DFT results

Crystal  Symmetry  Case  observed  Functional  Remark  Result
ordered Si₁.₅Ge₁.₅N₄  No. 6  -  -  PBEsol  -  effective mass of electrons 0.38 m_0
ordered Hf₀.₅Zr₀.₅O₂  No. 166  -  -  PBE0@PBE  -  calculated direct band gap 6.298 eV
Fe₂Cu₂InAl  No. 187  -  -  revPBE  -  calculated energy band gap 0.00 eV
NiAs-type titanium monosulfide  -  -  volume = 15.18 Å³/atom (diffraction)  r2SCAN  -  mean atomic volume 14.9 Å^3/atom
ZrCl₄ (zirconium tetrachloride)  No. 13  -  -  rev-vdW-DF2  doubtful  orientationally averaged effective hole mass (harmonic average) 1.724 m_0
MgCo₂O₄ (magnesium cobaltite)  No. 59  under biaxial strain of -3.6% in the (100) plane  -  r2SCAN  -  strain energy per atom 31.37 meV per atom; mean biaxial stress (tension positive) -15.44 GPa
WMoSSe₃  No. 8  under biaxial strain of -0.8% in the (100) plane  -  GFN1-xTB (tight binding)  doubtful  effective mass of electrons 0.79 m_0
B4 zinc oxide  -  [0001] axis strained by +2.4%, remaining dimensions unchanged  -  PBE  -  average nearest-neighbor distance 2.018 Å; shortest bond length from O to its first coordination sphere 2.018 Å; longest O–neighbour distance in the first coordination sphere 2.031 Å
CsKF2  P4/mmm  on the lattice of CsRbF2  -  HSE06@PBE  -  calculated direct band gap 7.117 eV
Ni3Si  Pm-3m  -  -  PBEsol  doubtful  DOS within ~0.2 eV of E_F 0.453 states/eV per atom
Sn₃GeSi₂N₈  No. 6  under biaxial strain of +1.2% in the (001) plane  -  PBEsol  -  longest Sn–neighbour distance in the first coordination sphere 2.111 Å; perpendicular strain ε_⊥ along the (001) normal -0.901 %
Al2InGaO6  P-6m2  at 6 GPa  -  PBEsol  -  effective mass of electrons 0.28 m_0